Calculated properties

With PET-MAD-S 1.6 (machine-learned potential), we obtain for MoWTi2O8 (#8) a compression modulus of 170 GPa. Calculations on NaLiTa2O6 (#155) with MACE-MPA-0 (machine-learned potential) yield a compression modulus of 140 GPa. With PET-OMAD-S (machine-learned potential), we obtain for Sn4Ge3Si5 (#8) a compression modulus of 52 GPa. With DFT-PBEsol, we obtain for TiZrGe (Cmcm) a compression modulus of 132 GPa. Calculations on nickel (Ni) with DFT (LDA) yield a compression modulus of 251 GPa. Experimentally, it has a bulk modulus of 186 GPa. Calculations on FeCu (#166) with PET-OMat-S (machine-learned potential) yield a compression modulus of 122 GPa. With BLYP, we obtain for PZT 50/50 (Pb2ZrTiO6) (#25) (remark: doubtful: it relaxed to a cell whose proportions differ from the given one's by over 8%) a compression modulus of 57 GPa. In the lab, PbZr0.5Ti0.5O3 (alloy) shows a bulk modulus of 76 GPa (ceramic, sample possibly porous). With GFN1-xTB (tight binding), we obtain for ordered Sn0.375Ge0.375Si0.25 (#156) a compression modulus of 64 GPa. Calculations on GeHf5N8 (#6) with DFT-PBEsol yield a compression modulus of 132 GPa. With MACE-MPA-0 (machine-learned potential), we obtain for aluminum oxide (Al2O3) (#60) a compression modulus of 236 GPa. Measurements on Al2O3 (phase not stated) find a bulk modulus of 243 GPa (ceramic). Calculations on Ti2MoNi (#123) with EAM (force field) yield a compression modulus of 139 GPa. With DFT-PBEsol, we obtain for B2AlP3 (Imm2) a compression modulus of 131 GPa. Calculations on In2AlP2As (#119) with GFN1-xTB (tight binding) yield a compression modulus of 66 GPa. With PET-OMat-S (machine-learned potential), we obtain for pyrite-type ruthenium ditelluride a compression modulus of 113 GPa. Calculations on MgAgP (#189) with DFT-PBE yield a compression modulus of 79 GPa. Calculations on SnZrO3 (#221) with DFT-PBEsol yield a compression modulus of 170 GPa.